Computed values

| Crystal | Space group | Case | Method | Volume [Å3/atom] | lab value |
|---|---|---|---|---|---|
| Ge3P4 | P31c, #159 | - | N12 | 21.4 | - |
| CsHgInI6 | P312, #149 | - | MS-B86bl | 53.7 | - |
| MgSc2GeO6 | P-3m1, #164 | ε_biax = +1.6% in the (0001) plane | GAM | 12.9 | - |
| CdHgC4N4Se4 | I-4, #82 | - | DFT-r2SCAN | 23.0 | volume 21.87 Å³/atom (291 K, diffraction) |
| Ti2NbC2Si | P-6m2 | - | PET-MAD-S 1.6 (machine-learned potential) | 12.4 | - |
| VAu | P4/nmm, #129 | at a pressure of 4 GPa | DFT-PBEsol | 14.7 | - |
| TaCu2Al | P4/mmm | - | DFT-r2SCAN | 13.8 | - |
| ScGa | Cmcm, #63 | - | DFT (LDA) | 18.7 | volume 19.98 Å³/atom (diffraction) |